{"compound": "trigonal LiBaPt2Al2", "space_group": "P-3m1", "method": "r²SCAN+rVV10", "cell volume per atom [A^3/atom]": 21}
{"compound": "tetragonal ThURhPt3", "space_group": "P-4m2", "method": "r2SCAN", "cell volume per atom [A^3/atom]": 20}
{"compound": "tetragonal Zr2Rh2Pb", "space_group": "P4/mbm", "method": "r2SCAN", "cell volume per atom [A^3/atom]": 19}
{"compound": "rhombohedral MgAl2Se4", "space_group": "R-3m", "method": "r²SCAN+rVV10", "cell volume per atom [A^3/atom]": 24}
{"compound": "Rb2O", "space_group": "P-3m1", "method": "rev-vdW-DF2", "cell volume per atom [A^3/atom]": 30, "measured": "Rb2O (Fm-3m): volume = 25.52 Å³/atom (diffraction)"}
{"compound": "Rb4Bi5Te10", "space_group": "R-3m", "method": "r2SCAN", "cell volume per atom [A^3/atom]": 39}
{"compound": "KAlTe2", "space_group": "C2/c", "method": "r²SCAN+rVV10", "cell volume per atom [A^3/atom]": 35}
{"compound": "ScGeO2N", "space_group": "P63/mmc", "method": "HSE06", "cell volume per atom [A^3/atom]": 11}
{"compound": "hexagonal sodium zinc arsenate", "space_group": "P6_3", "method": "HSE06+D3", "cell volume per atom [A^3/atom]": 14}
{"compound": "Ca3Pd13Sb2", "space_group": "Cmmm", "method": "r2SCAN", "cell volume per atom [A^3/atom]": 19}
{"compound": "Lu2Pt", "space_group": "P-3m1", "method": "r2SCAN", "cell volume per atom [A^3/atom]": 28}
{"compound": "trigonal Na2B3N3S", "space_group": "P321", "method": "r²SCAN+rVV10", "cell volume per atom [A^3/atom]": 14}